Simulation summary

Ag4AlGa3O8 (#164) by GGA-PBE (remark: doubtful) => directionally averaged hole effective mass (harmonic mean) 2.105 mₑ
In2GaAlO6 (Cm) by GGA-PBE (remark: doubtful) => directionally averaged hole effective mass (harmonic mean) 4.648 mₑ
H2Sb2ZrO6 (P-3m1) by LDA+U => directionally averaged hole effective mass (harmonic mean) 2.362 mₑ
Ca6PAsCl6 (P4/mmm) by GGA-PBE => directionally averaged hole effective mass (harmonic mean) 0.436 mₑ, Hill-averaged shear modulus GH 26.08 GPa, Young's modulus E in the Hill approximation 63.97 GPa, stiffness matrix element C11 89.25 GPa, stiffness matrix element C12 13.85 GPa
Pt4SeS7, two-dimensional crystal, biaxially strained in plane by +1% by r²SCAN => directionally averaged hole effective mass (harmonic mean) 0.781 mₑ, ΔE vs. the undeformed cell 2.598 meV/atom, average in-plane stress σ2D (+ tensile, − compressive) 1.171 N/m
Zr3Si3N8 (#146), ε_biax = -2.4% in the (0001) plane by GGA-PBEsol => directionally averaged hole effective mass (harmonic mean) 1.596 mₑ, ΔE vs. the undeformed cell 15.77 meV/atom, mean in-plane stress σ∥ (positive = tensile) -8.966 GPa
KFeSe2 (#15), +1.5% biaxial strain in (001), no Poisson relaxation by GGA-PBEsol => directionally averaged hole effective mass (harmonic mean) 0.971 mₑ, maximum local spin moment 2.726 Bohr magnetons, ΔE vs. the undeformed cell 1.348 meV/atom, mean in-plane stress σ∥ (positive = tensile) 0.612 GPa; vs measured: unstrained KFeSe2 (C2/c): ordered moment = 3 μB (for Fe, give or take 0.2)
Cd2MnSeTe2 (#44) by LDA (remark: doubtful: the gap is so narrow that the bands may be inverted) => directionally averaged hole effective mass (harmonic mean) 0.097 mₑ
BaSrTi2O6 (#99) by revPBE (remark: doubtful) => directionally averaged hole effective mass (harmonic mean) 1.181 mₑ
Cu4ICl3 (P-43m) by GGA-PBEsol => directionally averaged hole effective mass (harmonic mean) 0.590 mₑ
Al2O3 (#148), -4.5% biaxial strain in (0001), no Poisson relaxation by GGA-PBEsol (remark: doubtful) => directionally averaged hole effective mass (harmonic mean) 1.260 mₑ
CaCO3 (#62), ε_biax = +1.6% in the (001) plane by r²SCAN (remark: doubtful) => directionally averaged hole effective mass (harmonic mean) 2.800 mₑ
CdZnGe2O6 (#146) by r²SCAN (remark: doubtful) => directionally averaged hole effective mass (harmonic mean) 2.519 mₑ
hexagonal InGaO3 (#194) by mBJ => directionally averaged hole effective mass (harmonic mean) 1.924 mₑ
Mg5HgS3Te3 (#156) by GGA-PBEsol (remark: doubtful: the gap is so narrow that the bands may be inverted) => directionally averaged hole effective mass (harmonic mean) 0.425 mₑ
Ga3SbN4 (#8) by GGA-PBEsol (remark: doubtful: the gap is so narrow that the bands may be inverted) => directionally averaged hole effective mass (harmonic mean) 0.867 mₑ